| formula | space group | case | method | remark | result | lab value |
|---|---|---|---|---|---|---|
| NbMoN2 | Pmm2 | - | GGA-PBE | doubtful: it includes the strain energy of another functional's geometry | formation enthalpy -0.77 eV atom⁻¹ | - |
| CuNbO3 | R-3c | (11-20) surface plane, d_slab = 7.7 Å | GGA-PBEsol | - | CBM depth below vacuum 4.67 eV | - |
| SnO | Pmn2_1 | two-dimensional (2D) nanosheet, 3-layer slab | DFT-LDA | - | CBM depth below vacuum 3.48 eV | SnO (P4/nmm): electron affinity = 3.8 eV (printed film about 4 nm thick, UPS) |
| La2Sn2O7 pyrochlore | - | neutral O vacancy (VO) (next to 4 La), 44-atom supercell | r²SCAN | - | average nearest-neighbor outward relaxation at the defect site -0.005 Å; largest displacement of a host atom 0.023 Å | - |
| SrCu2Sb2 | P4/nmm | (100) surface plane, d_slab = 6.8 Å | r²SCAN | - | mean nearest-neighbour distance 2.753 Å; slab thickness between the outermost nuclei 4.947 Å; min. internuclear distance 2.553 Å | - |
| VSiC2 | P3m1 | Bi-for-vanadium substitution (Bi_{V}) (site 2 of 2), dopant: Bi, 12.5% | r2SCAN+SOC | - | electronic DOS in a window of about ±0.4 eV centered on the Fermi energy 0.366 states/eV per atom | - |
| GaTaO4 | Cmc2_1 | - | SevenNet-0 (machine-learned potential) | - | arithmetic mean of the Voigt and Reuss shear moduli 46.88 GPa; Young's modulus (Voigt–Reuss–Hill average) 123.6 GPa; maximum zone-centre phonon frequency ω_max of the modelled cell 939.7 cm⁻¹; polycrystalline Poisson's ratio ν (Hill average) 0.318; longitudinal sound velocity vl (polycrystalline) 5.120 km/s; S-wave velocity of the polycrystalline material 2.644 km/s | - |
| Y5Ir3 | P4/ncc | Sc-for-Y substitution (ScY) (10-fold site), 1/20 substitution | r²SCAN | - | lattice parameter a 10.85 Å; lattice parameter c 6.362 Å; ⟨dNN⟩ (dopant site, 10-fold coordination) 3.082 Å; volume change per atom -1.012 % | - |
| ScGaAlN3 | P3m1 | (11-20) surface plane, d_slab = 4.8 Å | GGA-PBEsol | - | CBM depth below vacuum 3.12 eV | - |
| K3NaIn2Al2 | P-4m2 | - | GGA-PBEsol | - | volume per atom 27.1 Å³/atom | - |
| Pt | Fm-3m | (001) surface, 9.8 Å film | PET-OMAD-S (machine-learned potential) | - | surface energy 2.06 J m⁻² | Pt (Fm-3m): mean surface energy = 2.28 J/m² (at the melting point) |
| C | Fd-3m | (111) surface, 18.5 Å film, hydrogen-capped | AM05 | - | ionization potential (IP) 3.30 eV | - |
| TaWS3Te | P3m1 | N-for-S substitution (NS) (site 3 of 3), dopant: N, 16.7% | PBE+D3(BJ) | - | electronic DOS in a window of about ±0.4 eV centered on the Fermi energy 0.324 states/eV per atom | - |
| rock-salt VC | - | - | GGA-PBEsol | - | volume per atom 8.8 Å³/atom | volume = 9.14 Å³/atom (diffraction) |
| LiPS3 | C2/m | (110) surface plane, d_slab = 5.6 Å | GGA-PBE | - | surface energy 0.05 J m⁻² | - |
| AsNbS4 | Cm | two-dimensional (2D) nanosheet, 2-layer slab | PBE+D3(BJ) | doubtful | electronic DOS in a window of about ±0.2 eV centered on the Fermi energy 0.139 states/eV per atom | - |